Computed values

[HSE06] cubic Br6CrCs2 [Fm-3m]: maximum local spin moment = 3.059 μB
[rSCAN] tetragonal FeLuNS [P4/mmm] (remark: not the ground state): maximum local spin moment = 3.477 μB
[LDA+U] monoclinic Br4GeMn [C2/m], in the unit cell of MnGeCl4: maximum local spin moment = 4.533 μB
[HSE06] rhombohedral CrMoO6V2 [R3], (0001) plane strained biaxially by -2.4% (remark: doubtful): maximum local spin moment = 2.620 μB
[optPBE-vdW] Rb2MnBr4 [Fmmm], +2% uniaxial strain along [001]: maximum local spin moment = 4.319 μB
[PBEsol] rhombohedral CoO6Pb2Te [R-3], under uniaxial strain of +1.2% in the [0001] direction: maximum local spin moment = 2.535 μB, ΔE vs. the undeformed cell = 0.895 meV atom⁻¹, stress along the uniaxial loading direction (positive for tension) = 2.047 GPa [expt.: unstrained CoO6Pb2Te (monoclinic ordered double perovskite, P21/c): ordered moment 2.43 μB (for Co, 5 K, neutron powder diffraction)]
[r2SCAN] orthorhombic CoK2Te2 [Ibam], FM: maximum local spin moment = 2.310 μB
[r2SCAN] monoclinic AgBiCuF8 [Cm], under uniaxial strain of -1.5% in the [100] direction: maximum local spin moment = 0.775 μB
[r2SCAN] trigonal BaK2MnO8V2 [P-3m1], (11-20) plane strained biaxially by -1%: maximum local spin moment = 4.444 μB, ΔE vs. the undeformed cell = 1.621 meV atom⁻¹, mean in-plane stress σ_∥ (positive = tensile) = -1.579 GPa
[HSE06] CrTe3Se8 [P-3m1]: maximum local spin moment = 3.062 μB
[TASK] monoclinic perovskite BiMnO3 [C2/c], (100)-layered antiferromagnetic order: maximum local spin moment = 4.557 μB [expt.: BiMnO3 (monoclinic perovskite, C2): ordered moment 3.2 μB (for Mn, 20 K, neutron powder diffraction)]
[PBEsol+U] rhombohedral CuMn2NbO6 [R3]: maximum local spin moment = 4.600 μB